1. FeCoB2 in Pmn21: DFT-LDA net magnetic moment μ 0.27 Bohr magnetons per atom
2. ZnMnSeS in P3m1, trigonal, m/n superlattice, m = 4, n = 4: DFT (PBE) net magnetic moment μ 1.25 Bohr magnetons per atom
3. CoZnOSe in P3m1, trigonal: DFT (PBEsol) net magnetic moment μ 0.70 Bohr magnetons per atom
4. RuRhCoNi in Pm, monoclinic, m/n superlattice, m = 1, n = 1: DFT (PBE) net magnetic moment μ 0.59 Bohr magnetons per atom
5. Co2NiPtGe2Si2 in Pmm2, orthorhombic, m/n superlattice, m = 1, n = 1: PW91 net magnetic moment μ 0.06 Bohr magnetons per atom
6. EuCd2SbAs in P3m1, trigonal, m/n superlattice, m = 1, n = 1: DFT (PBE) net magnetic moment μ 1.39 Bohr magnetons per atom
7. VS2 in I-42d: DFT (PBE) net magnetic moment μ 0.33 Bohr magnetons per atom
8. Ni2MnIn in Fm-3m, cubic: PW91 net magnetic moment μ 1.03 Bohr magnetons per atom [measured: saturation moment per atom = 1.143 μB (low-temperature magnetization)]
9. CoPd in P-6m2: PBE+D2 net magnetic moment μ 1.12 Bohr magnetons per atom [measured: CoPd (alloy, Fm-3m): saturation moment per atom = 1.165 μB (magnetic induction)]
10. CoNi2Cu in P3m1, trigonal: DFT (PBE) net magnetic moment μ 0.70 Bohr magnetons per atom
11. MnBi2Te4, two-dimensional crystal: r2SCAN+rVV10 net magnetic moment μ 0.71 Bohr magnetons per atom
12. CoRh in P4/mmm, tetragonal, m/n superlattice, m = 1, n = 1: DFT (PBE) net magnetic moment μ 1.04 Bohr magnetons per atom
13. SbAsFeGaO6 in R3, rhombohedral, m/n superlattice, m = 2, n = 2: DFT (PBE) (remark: not the ground state) net magnetic moment μ 0.50 Bohr magnetons per atom
14. CdNiO2 in P3m1, trigonal: optB88-vdW net magnetic moment μ 0.50 Bohr magnetons per atom
15. VTaO4 in I-4m2, tetragonal: r2SCAN meta-GGA net magnetic moment μ 0.33 Bohr magnetons per atom
16. Fe2MnCoB4 in Pm, monoclinic, m/n superlattice, m = 1, n = 1: RPBE net magnetic moment μ 0.55 Bohr magnetons per atom